First-principles data

## 1T-TiSe2 (P-3m1), -1.2% biaxial strain in the (0001) plane
PBE+D3(BJ) results
calculated band gap: 0.0 eV
experiment: unstrained TiSe2 (1T, normal state (1x1x1), P-3m1): band gap = 0.08 eV (300 K, ARPES)

## ZrN (P6$_3$/mmc, hexagonal), -1% equibiaxial strain in (0001)
DFT-LDA results
remark: doubtful
mean magnitude of the group velocity on the Fermi surface: 4.679 10⁵ m/s

## RbLiF$_2$ (C2/c, monoclinic), +2.4% [100] uniaxial strain
MACE-MPA-0 (machine-learned potential) results
E$_{strained}$ − E$_{unstrained}$: 1.320 meV per atom
stress along the uniaxial loading direction (positive for tension): 1.035 GPa

## WTe$_2$, 2D sheet, ε$_{xx}$ = +3%, other strain components zero, x ∥ shortest lattice vector
SCAN results
ionisation energy: 4.9 eV

## RbKCa2F6 (Fm-3m)
DFT (PBE) results
lowest ω$_{opt}$(Γ) (< 0 if imaginary): -77.24 cm-1
⟨ε$_∞$⟩: 2.074
orientationally averaged refractive index in the long-wavelength limit: 1.440
refractive index difference n$_e$ − n$_o$: 0.000

## BiSbTe$_3$, 2D sheet, biaxial strain ε$_∥$ = +1%
HSE06@PBE results
calculated band gap: 1.1 eV

## MnFePt$_2$ (Pmmm, orthorhombic)
MACE-MPA-0 (machine-learned potential) results
bulk modulus B: 194 GPa

## GaAl (Cm, monoclinic), +6.75% [001]/[010] shear strain
r2SCAN meta-GGA results
average DOS within approximately ±0.2 eV of the Fermi level: 0.358 states/eV per atom